DFT results

[optB86b-vdW] galena (PbS): volume = 26.4 Å³/atom [observed: volume 25.86 Å³/atom (120 K, diffraction)]
[r2SCAN] La2MgPd2 in P4/mbm: volume = 25.1 Å³/atom